Simulation summary

## AgK5O2Se (space group P4/mmm, no. 123), +2% uniaxial strain along [001]
MS1 results
computed Eg (direct): 2.065 eV

## LaY3Hf4O14 (lanthanum yttrium hafnium oxide) (space group R-3m, no. 166)
TPSSh results
computed Eg (direct): 4.630 eV

## SSe4Sn4Sr (space group Immm, no. 71)
hybrid DFT (HSE06) results
computed Eg (direct): 0.541 eV

## chalcopyrite silver aluminium diselenide, -0.5% uniaxial strain along [001]
hybrid DFT (HSE06) results
computed Eg (direct): 2.329 eV
median optical transition energy: 6.602 eV
total energy per atom referenced to zero strain: 0.063 meV/atom
uniaxial stress σ (positive in tension): -0.147 GPa
experiment: unstrained AgAlSe2 (I-42d): band gap 2.55 eV

## Sb2S3 (diantimony trisulfide) (space group R-3c, no. 167), at 0.5 GPa
HSEsol results
computed Eg (direct): 1.684 eV
median optical transition energy: 4.276 eV
experiment: Sb2S3 (Pnma) at ambient pressure: smallest direct gap 1.72 eV (single crystal, direct, optical absorption)

## Ba2Cu2Cd2Te5 (barium copper cadmium telluride) (space group P1, no. 1)
hybrid DFT (HSE06) results
computed Eg (direct): 1.744 eV
mh* (harmonic average over directions): 0.374 m₀

## C5H5FIN (space group P21/m)
r2SCAN+D3(BJ) results
computed Eg (direct): 2.332 eV

## Hf2SSe5Sn (space group P3m1, no. 156)
GW (G0W0 from HSE06) results
computed Eg (direct): 1.992 eV

## In5Ga3Se8 (indium gallium selenide) (space group P3m1, no. 156), +2% uniaxial strain along [11-20]
HSE06@PBE results
computed Eg (direct): 0.949 eV

## monoclinic yttrium sesquioxide (space group C2/m, no. 12), +4.5% biaxial strain in the (010) plane
hybrid DFT (HSE06) results
computed Eg (direct): 5.553 eV
experiment: unstrained Y2O3 (Ia-3): band gap 5.8 eV

## Hg3Zn4Te7 (mercury zinc telluride) (space group Cm, no. 8)
r2SCAN+SOC results
computed Eg (direct): 0.383 eV

## Ba2Al2O5 (barium aluminum oxide) (space group P4/mmm, no. 123), at 10 GPa
DFT (PBEsol) results
computed Eg (direct): 1.002 eV

## AsGa4PSb2 (space group Amm2, no. 38), at 1.5 GPa
WC results
remark: doubtful: the gap is so narrow that the bands may be crossed or inverted
computed Eg (direct): 0.066 eV

## 1T-SnSe2 (space group P-3m1)
hybrid DFT (HSE06) results
computed Eg (direct): 1.857 eV
experiment: smallest direct gap 1.62 eV (CdI2 type (C6), direct transition, optical absorption)

## Ge3O8Pb5 (space group I4mm, no. 107)
DFT (PBEsol) results
computed Eg (direct): 1.020 eV

## RbPaF6 (space group Cmme), at 5 GPa
PBE0 results
computed Eg (direct): 7.195 eV

## Ag2AsCs4P (space group Amm2, no. 38)
mBJ results
computed Eg (direct): 1.684 eV

## CsNaInBi (space group R3m)
HSE12 results
computed Eg (direct): 1.081 eV
mh* (harmonic average over directions): 0.358 m₀

## RhBiS (space group P213), at 3 GPa
hybrid DFT (HSE06) results
computed Eg (direct): 1.306 eV

## C40 chromium disilicide, -1% uniaxial strain along [11-20]
mBJ results
computed Eg (direct): 0.745 eV
experiment: unstrained CrSi2 (P6222): smallest direct gap 0.67 eV (optical absorption)

## Sb3ScSe4Te2 (space group Cm, no. 8), -3% uniaxial strain along [010]
GW (G0W0 from r2SCAN) results
computed Eg (direct): 1.238 eV

## BiSbSe5Sn2 (space group Cmc21, no. 36)
r2SCAN-L results
computed Eg (direct): 0.367 eV

## As2S2Se (space group R-3m, no. 166), -0.75% biaxial strain in the (0001) plane
HSE06+D3 results
computed Eg (direct): 1.473 eV
mh* (harmonic average over directions): 0.524 m₀
total energy per atom referenced to zero strain: 1.122 meV/atom
direction-averaged in-plane stress σip (positive for tension): -1.139 GPa

## LuNbO4 (lutetium orthoniobate) (space group P2/c, no. 13), on the lattice of BiNbO4
hybrid DFT (HSE06) results
computed Eg (direct): 5.204 eV

## BiMg2O6Sb (space group R-3, no. 148)
hybrid DFT (HSE06) results
computed Eg (direct): 4.339 eV
median optical transition energy: 8.682 eV

## Ag4O8SiSnZn2 (space group P1, no. 1), -2.4% biaxial strain in the (100) plane
TM results
remark: doubtful: the gap is so narrow that the bands may be crossed or inverted
computed Eg (direct): 0.139 eV

## KGeP (space group P63mc)
DFT (PBEsol) results
computed Eg (direct): 0.910 eV

## BaSrNH (space group Cm), -1% biaxial strain in the (010) plane
HSE06@PBE results
computed Eg (direct): 2.879 eV

## NaScTe2 (sodium scandium telluride) (space group R-3m, no. 166)
HSE12 results
computed Eg (direct): 2.470 eV
mh* (harmonic average over directions): 0.295 m₀

## AgAuS4SiZn (space group I-4, no. 82), +1% biaxial strain in the (001) plane
MGGAC results
computed Eg (direct): 1.722 eV

## rutile magnesium difluoride, +3% biaxial strain in the (110) plane, other dimensions held
hybrid DFT (HSE06) results
computed Eg (direct): 9.025 eV
experiment: unstrained MgF2 (P42/mnm): band gap 12.0 eV

## delafossite copper indium oxide (space group R-3m, no. 166), -0.5% uniaxial strain along [1-100]
hybrid DFT (HSE06) results
computed Eg (direct): 2.639 eV